{"formula": "BeCdSe2", "sg": "I-42d", "case": "neutral cadmium vacancy defect, 32 atoms per supercell, pure elements as reference", "xc": "GGA-PBEsol", "remark": "doubtful", "E_f [eV]": 3.18}
{"formula": "FeRh2Sn", "sg": "I4/mmm", "xc": "SOGGA", "DOS within ~0.2 eV of EF [states/eV per atom]": 0.805, "⟨vF⟩ [10⁵ m/s]": 2.834, "degree of spin polarisation around EF [%]": -62.98, "largest local magnetic moment (spin contribution) [Bohr magnetons]": 3.096}
{"formula": "Pt2SnGeSe2", "sg": "P21", "xc": "r²SCAN", "CBM effective mass [m0]": 0.17}
{"formula": "O2Si", "sg": "Cmc2_1", "case": "neutral native oxygen interstitial, cell size N_atoms = 24", "xc": "DD-r2SCANH", "theoretical largest eigenvalue gap in the neighborhood of the Fermi level [eV]": 9.950, "theoretical highest occupied to lowest unoccupied eigenvalue gap [eV]": 9.950, "experiment": "undoped O2Si (amorphous): band gap = 8.9 eV (approximate)"}
{"formula": "NiSSb", "sg": "P2_13", "xc": "LDA", "theoretical band gap Eg [eV]": 0.00, "experiment": "band gap = 0 eV (metallic, no gap)"}
{"formula": "RhTi3", "sg": "Cmcm", "case": "(001) surface, 8.8 Å slab", "xc": "vdW-DF3-opt1", "DOS within ~0.2 eV of EF [states/eV per atom]": 1.302}
{"formula": "WSi3O8", "sg": "C222", "xc": "RPA@r2SCAN", "remark": "doubtful: it includes the strain energy of another functional's geometry", "WO2–SiO2 mixing energy (I41/amd endmembers as reference) [meV/atom]": 234.8}
{"formula": "NiP2Zr2", "sg": "P6_3/mmc", "case": "(11-20) surface, 3.7 Å slab", "xc": "MACE-MPA-0 (machine-learned potential)", "specific surface energy [J/m²]": 1.78}